First-principles data

tetragonal MnBaSb2 in I4/mmm, no. 139, -0.5% (001) biaxial strain | DFT-PBE | cell volume per atom 30 A^3/atom; vs experimental value: unstrained MnBaSb2 (I4/mmm): volume = 31.22 Å³/atom (diffraction)
HfRh3 in Pm-3m | DFT-PBE | electronic density of states near the Fermi level (within about 0.2 eV) 0.940 states/eV per atom | mean magnitude of the group velocity on the Fermi surface 4.079 10⁵ m/s
In4AsSb3 in Amm2 | DFT-r2SCAN | cell volume per atom 34 A^3/atom
Ge3Si5 in Pmm2 | PET-OMat-S (machine-learned potential) | cell volume per atom 22 A^3/atom
ZnAl2GeO6 in P-6m2 | MACE-MPA-0 (machine-learned potential) | ΔH_f -2.1 eV per atom
trigonal ordered GaP0.5Sb0.5 in P3m1, no. 156, lattice parameters set to Ga2AsSb values | AM05 | calculated bandgap energy 0.0 eV
CsCl-type CsI in Pm-3m | DFT-PBE | ρ_calc 4.250 g/cm3 | mean nearest-neighbour distance 4.040 angstrom | unit cell dimension a 4.665 angstrom | avg. NN distance at the I site (8 neighbors) 4.040 angstrom; vs experimental value: density = 4.51 g/cm³ (cubic, 298 K), a = 4.56 Å (CsCl type (B2), 298 K)
CdPtCl6 in R-3 | SevenNet-l3i5 (machine-learned potential) | Voigt–Reuss–Hill shear modulus 11.42 GPa | VRH Young's modulus 30.35 GPa | C11 44.30 GPa | C12 19.49 GPa | C13 22.40 GPa | C33 48.53 GPa
InGaN2 in Cm, +0.5% uniaxial strain along [001] | GFN1-xTB (tight binding) | cell volume per atom 15 A^3/atom
orthorhombic AuO2 (gold dioxide) in Fmmm, no. 69, +1.5% (001) biaxial strain | r²SCAN+rVV10 | cell volume per atom 16 A^3/atom
rhombohedral VLi8O6 in R-3, no. 148, -1% (0001) biaxial strain | DFT-PBE | unit cell dimension a 5.314 angstrom | lattice parameter c 15.07 angstrom | ρ_calc 2.737 g/cm3 | mean nearest-neighbour distance 1.915 angstrom | minimum first-shell distance around Li 1.875 angstrom | first-shell Li bond distance (max.) 2.487 angstrom
ZrSiC2 in P63mc | PBE0@PBE | calculated smallest valence-to-conduction band gap at the same k-point 2.221 eV
spinel nickel cobalt sulfide, under uniaxial strain of +0.8% in the [110] direction | PET-OMat-S (machine-learned potential) | strain energy E_s -0.003 meV per atom | uniaxial stress (tension positive) 0.746 GPa
Na3Cl2Br in I4/mmm, +2% biaxial strain in the (110) plane | DFT-PBEsol | unit cell dimension a 4.068 angstrom | lattice parameter c 17.44 angstrom | ρ_calc 2.530 g/cm3 | mean nearest-neighbour distance 2.817 angstrom | minimum first-shell distance around Br 2.836 angstrom | first-shell Br bond distance (max.) 2.986 angstrom
NbSnTe4, sheet | PET-MAD-S 1.6 (machine-learned potential) | ΔH_f -0.3 eV per atom
simple cubic Ge in Pm-3m | PET-OMat-S (machine-learned potential) | Γ-point frequency of the computational cell's topmost phonon branch 92.73 cm-1
half-Heusler TiNiSb | DFT-PBEsol (remark: without LO-TO splitting) | maximum zone-center phonon frequency (no LO-TO splitting) 228 cm-1
Ge4S2SeTe in Pm, +3% biaxial strain in the (001) plane | GLLB-SC | reciprocal of the direction-averaged inverse hole effective mass 1.675 m_0
GeS2 (germanium disulfide), 2D form | DFT-HSE06 | calculated bandgap energy 2.5 eV
orthorhombic ordered Sn0.25Ge0.75O2 in Immm, no. 71 | DFT-PBEsol (remark: without LO-TO splitting) | maximum zone-center phonon frequency (no LO-TO splitting) 819 cm-1
CrSi in P213 | DFT-PBE | cell volume per atom 12 A^3/atom; vs experimental value: volume = 12.33 Å³/atom (diffraction)
GeTe (germanium telluride), 2D form | DFT-r2SCAN | calculated bandgap energy 1.0 eV
monoclinic SnGeSi4N8 in Pm, no. 6, -2% (001) biaxial strain | PBE0@PBE | calculated smallest valence-to-conduction band gap at the same k-point 4.844 eV
cubic SnAuAgLi in F-43m, no. 216 | DFT (LDA) | electronic density of states near the Fermi level (within about 0.2 eV) 0.222 states/eV per atom